Formula, Space group, Functional, Elastic constant C33 [GPa], Elastic constant C44 [GPa], Elastic constant C66 [GPa], experiment
beta-Mg2Si, -, DFT (r2SCAN), 130, 51.0, 51.0, C44 46.4 GPa
NdPO4, P21/c, hybrid DFT (HSE06), 181, 56.7, 54.2, -
antifluorite Be2C, -, OFR2, 562, 193, 193, -
tetragonal InCuTe2, I-42d, RPBE, 52.4, 24.9, 25.4, -
BiAgCs2Br6 double perovskite, -, RPBE, 16.3, 6.0, 6.0, "C44 10.1 GPa (single crystal, 293 K, Brillouin light scattering)"
rhombohedral Ca2N, R-3m, DFT-PBE, 53.5, 3.3, 36.3, -
B1 RbF, -, vdW-DF2, 63.1, 10.3, 10.3, "C44 9.1 GPa (rock salt, single crystal)"
cubic Ru4LaSb12, Im-3, vdW-DF2, 138, 31.2, 31.2, -